At the r2SCAN+rVV10 level, CrF4 [Fdd2] shows a V/N of 12.5 A^3/atom. When CrF4 (C2/c) is measured, the volume is 12.42 Å³/atom (diffraction).
According to PBE, Na2MgGeO4 [Pc] has a V/N of 13.9 A^3/atom.
At the r2SCAN level, K2AuSb [Cmcm] shows a V/N of 33.9 A^3/atom.
According to r2SCAN, Re₃PN [Cmcm] has a V/N of 12.3 A^3/atom.
According to r2SCAN+rVV10, Cs2Si2O3S2 [Cmc21] has a V/N of 21.9 A^3/atom.
According to PBE, W₂Ti₂Zr [I4/mmm] has a V/N of 17.8 A^3/atom.
According to PBE, In₂Zn₃S₆ [P3m1] has a V/N of 22.1 A^3/atom. Measurements on it find a volume of 22.29 Å³/atom (diffraction).
According to PBE, BaCs₂I₄ [Imma] (spin-restricted) has a V/N of 67.2 A^3/atom.